DFT results

We ran PBE on K₂BaMnS₄ (space group I4̄2m) and found that its cell volume per atom is 28.1 Å3/atom.
When Cs2HfCl6 (space group Fm-3m) is calculated with r2SCAN, the clamped-ion permittivity ε∞ computed with the r2SCAN functional is 2.79.
When KInBr₂ (space group Pnma) (gap: G0W0, wavelength: 589, thickness: 500) is calculated with r²SCAN+rVV10 with independent particles and G0W0's gap, where absorption reaches 1 per μm (remark: by direct transitions alone, 0.06 eV above the indirect gap), the photon energy at α = 1 × 10⁴ cm⁻¹ is 4.18 eV.
We ran PBE on LiNbMoO6 (space group P-421m) and found that its cell volume per atom is 11.6 Å3/atom.
When Eu₂NBr (space group P6₃/mmc) is calculated with r2SCAN, the formation enthalpy is -1.60 eV/atom.
We ran r2SCAN on Co5F14 (space group C2) and found that its highest magnetic moment on any atom is 3.01 μB, its spontaneous magnetization is 0.13 T and its E(lowest non-FM order) − E(FM) is -103 meV per magnetic atom.
We ran r²SCAN+rVV10 on cubic K₂SiF₆ (space group Fm3̄m) and found that its mass per unit volume is 2.93 g cm⁻³, its decomposition energy ΔEd (compound minus competing phases) is 5 meV per atom and its E_coh is 4.79 eV/atom. When K2SiF6 (Fm-3m) is measured, the density is 2.665 g/cm³ (hieratite).
When Tm2CoPa4O14 (space group C2/m) is calculated with r²SCAN+U (remark: 4f moments left out), the highest magnetic moment on any atom is 2.72 μB, the spontaneous magnetization is 0.00 T and the E(lowest non-FM order) − E(FM) is -1 meV per magnetic atom.
When Nb5NiAuAl (space group Fmmm) is calculated with r2SCAN, the formation enthalpy is -0.19 eV/atom.
When cubic perovskite CsSnCl₃ is calculated with PBE, the cell volume per atom is 35.7 Å3/atom. When it is measured, the volume is 33.35 Å³/atom (diffraction).
We ran r2SCAN on Zr₃Ti₂Ge₃C (space group P6₃/mcm) and found that its mass per unit volume is 6.77 g cm⁻³, its decomposition energy ΔEd (compound minus competing phases) is -10 meV per atom, its E_coh is 6.02 eV/atom and its total density of states (TDOS) at EF is 0.61 per eV per atom.
When CoSn₂ (space group I4/mcm) is calculated with r2SCAN, the formation enthalpy is 0.11 eV/atom.